DFT results

SrCaSn2O6 (Imm2) by HSEsol+SOC => computed E_gap 3.68 eV
Sb4O2S2TeSe (Cm) by rVV10 => lowest zone-centre optic mode frequency (negative when imaginary) 27.56 cm⁻¹
2H-germanium by DFT-LDA (remark: without LO-TO splitting) => maximum zone-center phonon frequency (no LO-TO splitting) 291 cm⁻¹; vs observed: highest zone-centre phonon = 299 cm⁻¹ (4-layer polytype, powder, Raman)
AgMnInTe3 (P1) by PET-OMat-S (machine-learned potential) => cell volume per atom 33.8 Å³ per atom